{"compound": "Ag5BiO4", "space_group": "P21/c", "lab value": "volume 16.38 Å³/atom (diffraction)", "method": "HSE06", "mean atomic volume [Å³ per atom]": 17}
{"compound": "BiTe2Y3", "space_group": "C2/m", "method": "r2SCAN", "mean atomic volume [Å³ per atom]": 30}
{"compound": "Ag2BeSe4Sn", "space_group": "I-42m", "method": "r2SCAN", "mean atomic volume [Å³ per atom]": 24}
{"compound": "AgKS3Zr", "space_group": "P21/m", "method": "r²SCAN+rVV10", "mean atomic volume [Å³ per atom]": 23}
{"compound": "Ge2O6Ti", "space_group": "C2/c", "method": "r²SCAN+rVV10", "mean atomic volume [Å³ per atom]": 13}
{"compound": "Bi3S6Sb", "space_group": "P-1", "system": "spin polarization neglected", "method": "r²SCAN+rVV10", "mean atomic volume [Å³ per atom]": 26}
{"compound": "cubic O3PbZr", "space_group": "Pm-3m", "lab value": "O3PbZr (Pbam): volume 14.27 Å³/atom (100 K, diffraction)", "method": "B3LYP", "mean atomic volume [Å³ per atom]": 15}
{"compound": "As2Cs2Pt", "space_group": "Cmcm", "method": "r2SCAN", "mean atomic volume [Å³ per atom]": 34}
{"compound": "O5Sb2Se", "space_group": "Aem2", "method": "r²SCAN+rVV10", "mean atomic volume [Å³ per atom]": 15}
{"compound": "HfPZr", "space_group": "Pnnm", "method": "r2SCAN", "mean atomic volume [Å³ per atom]": 19}
{"compound": "Al8Cr5", "space_group": "R3m", "lab value": "volume 14.25 Å³/atom (diffraction)", "method": "r2SCAN", "mean atomic volume [Å³ per atom]": 15}
{"compound": "L10 CrPt", "method": "r2SCAN", "mean atomic volume [Å³ per atom]": 14}
{"compound": "Cd2SnGeN4", "space_group": "Pmn21", "method": "r2SCAN", "mean atomic volume [Å³ per atom]": 14}
{"compound": "Al2CN2Ti4V", "space_group": "R3m", "method": "r2SCAN", "mean atomic volume [Å³ per atom]": 12}
{"compound": "Cu5Zn8", "space_group": "I-43m", "lab value": "volume 13.46 Å³/atom (diffraction)", "method": "r²SCAN+rVV10", "mean atomic volume [Å³ per atom]": 13}
{"compound": "CuO4V", "space_group": "Imma", "method": "r²SCAN+U+rVV10", "mean atomic volume [Å³ per atom]": 11}
{"compound": "Nb2ReTa", "space_group": "Immm", "method": "r2SCAN", "mean atomic volume [Å³ per atom]": 17}
{"compound": "Ag3CuO32Ta12", "space_group": "P222", "method": "HSE06", "mean atomic volume [Å³ per atom]": 11}
{"compound": "CdSe3Zn2", "space_group": "Cc", "method": "r2SCAN", "mean atomic volume [Å³ per atom]": 25}
{"compound": "C6V5Zr", "space_group": "C2/m", "method": "r2SCAN", "mean atomic volume [Å³ per atom]": 10}
{"compound": "Ta3Ga2N", "space_group": "P4132", "method": "r2SCAN", "mean atomic volume [Å³ per atom]": 14}
{"compound": "Co3SiY2", "space_group": "R-3m", "method": "PBEsol", "mean atomic volume [Å³ per atom]": 15}
{"compound": "BBeMo2", "space_group": "Amm2", "method": "r2SCAN", "mean atomic volume [Å³ per atom]": 11}
{"compound": "K3VSe4", "space_group": "I-42m", "method": "r2SCAN", "mean atomic volume [Å³ per atom]": 40}
{"compound": "Zn8WTe7O32", "space_group": "C2", "method": "r²SCANh", "mean atomic volume [Å³ per atom]": 11}
{"compound": "Ag16Be7Ge8MnS32", "space_group": "I-4", "method": "r²SCANh", "mean atomic volume [Å³ per atom]": 20}
{"compound": "Cu8PdSc3", "space_group": "R-3m", "method": "r2SCAN", "mean atomic volume [Å³ per atom]": 14}
{"compound": "Bi16Mg7O48Tl", "space_group": "Fmmm", "method": "r²SCANh", "mean atomic volume [Å³ per atom]": 13}
{"compound": "α-Mg2O7V2", "lab value": "volume 11.74 Å³/atom (diffraction)", "method": "r2SCAN", "mean atomic volume [Å³ per atom]": 12}
{"compound": "AlO3Y", "space_group": "P63cm", "system": "spin polarization neglected", "lab value": "AlO3Y (P63/mmc): volume 12.34 Å³/atom (diffraction)", "method": "r²SCAN+rVV10", "mean atomic volume [Å³ per atom]": 12}
{"compound": "Sc3Mg3Pd2", "space_group": "P4/mmm", "method": "r2SCAN", "mean atomic volume [Å³ per atom]": 20}
{"compound": "Gd3Ni6Si2", "space_group": "Im-3m", "method": "r2SCAN", "mean atomic volume [Å³ per atom]": 15}